Computed values

According to LAK, Na5Al2P (P-6m2) has a mean atomic volume of 22.8 Å³/atom.
At the r2SCAN meta-GGA level, AuCd (I213) shows a mean atomic volume of 20.0 Å³/atom. Experimentally, AuCd (Pm-3m) has a volume of 18.30 Å³/atom (diffraction).